CrB4 (Immm), -1.6% (001) biaxial strain by PBEsol+DMFT → largest screened d-shell local moment in the paramagnetic phase 0.055 μB, max. instantaneous d moment 1.769 μB, quasiparticle mass enhancement 1.103
TiCu3Al2 (P4/mmm) by DFT (PBEsol) → crystallographic density Dx 6.132 g/cc, mean nearest-neighbour distance 2.546 angstrom, lattice constant a 2.890 angstrom, c 9.481 angstrom, mean bond length between the Cu site and its 8 nearest neighbours 2.585 angstrom
GaScInN3 (P2/m) by HISS → calculated minimum vertical band gap 2.450 eV
Ta2NbMo5 (C2/m) by hybrid DFT (HSE06) → calculated bandgap 0.0 eV
ZnO, under +3% shear between [0001] and [11-20] by DD-PBE0 → calculated bandgap 2.4 eV; vs experiment: unstrained ZnO (P63mc): band gap = 3.3 eV (298 K)
KCdSbCl6 (P312), -1% (0001) biaxial strain by HISS+SOC → volume per atom 31 A^3/atom
LiBGeO4 (I-4) by LAK (remark: doubtful: it includes the strain energy of another functional's geometry) → formation enthalpy -2.3 eV atom⁻¹
D019 Fe3Ga (P63/mmc), +1.6% biaxial strain in the (10-10) plane by MS-B86bl → electronic DOS in a window of about ±0.2 eV centered on the Fermi energy 0.559 states/eV per atom, spin polarization around the Fermi energy -40.26 %, max. atomic spin moment ms 2.462 μB, strain energy 1.461 meV atom⁻¹, mean in-plane normal stress in the tension-positive convention 0.902 GPa; vs experiment: unstrained Fe3Ga (Fm-3m): ordered moment = 2.5 μB (for Fe)
LiCNS (R3m) by DFT (PBEsol) → lowest optical-branch frequency at the BZ center (negative for an imaginary mode) 98.77 cm^-1, average high-frequency dielectric constant 2.583, direction-averaged n(0) 1.607, extraordinary minus ordinary refractive index 0.342
La2ScInO6 (R-3) by MS-PBEl (remark: doubtful) → hole effective mass (harmonic mean over directions) 1.218 m_0
SO2Cl2 (Fdd2), P = 4 GPa by DD-r²SCANH → calculated minimum vertical band gap 7.435 eV
PbCd3Se2S2 (C2) by LAK → hole effective mass (harmonic mean over directions) 1.218 m_0